When Cu<sub>2</sub>BaO<sub>2</sub> (space group I4<sub>1</sub>/amd, #141) is calculated with mBJ, the computed minimum direct band gap is 1.573 eV.

We ran r2SCAN on Nb<sub>6</sub>CN<sub>5</sub> (space group P-3m1, #164) and found that its atomic volume is 11 Å³/atom.

We ran MS0 on Zr<sub>2</sub>YN<sub>3</sub> (space group I4/mmm, #139) and found that its atomic volume is 13 Å³/atom.

We ran HSE06+BSE on rhombohedral KNbO3 (space group R3m) (+0.5% uniaxial strain along [1-100]) and found that its real part of the complex refractive index at 589 nm with excitonic effects is 2.360. Experiment gives unstrained KNbO3 (Amm2) a refractive index of 2.2912 (single crystal, at 600 nm).

When α-Ti (space group P6<sub>3</sub>/mmc, #194) ((10-10)-plane biaxial strain: -2.4%) is calculated with r2SCAN, the atomic volume is 17 Å³/atom. In the lab, unstrained Ti (P63/mmc) shows a volume of 17.66 Å³/atom (diffraction).

When InBiNa<sub>2</sub>Se<sub>4</sub> (space group P2/m, #10) is calculated with PBEsol (remark: without LO-TO splitting), the ω<sub>max</sub>(Γ) is 185 cm^-1.

We ran r2SCAN on L12 Rh<sub>3</sub>Nb and found that its electronic density of states near the Fermi level (within about 0.2 eV) is 0.526 states/eV per atom and its average Fermi velocity is 5.552 10⁵ m/s.

We ran r2SCAN on BeMg<sub>3</sub>Se<sub>2</sub>Te<sub>2</sub> (space group R3m, #160) and found that its lowest Γ-point phonon frequency excluding acoustic modes (imaginary reported as negative) is 37.77 cm^-1.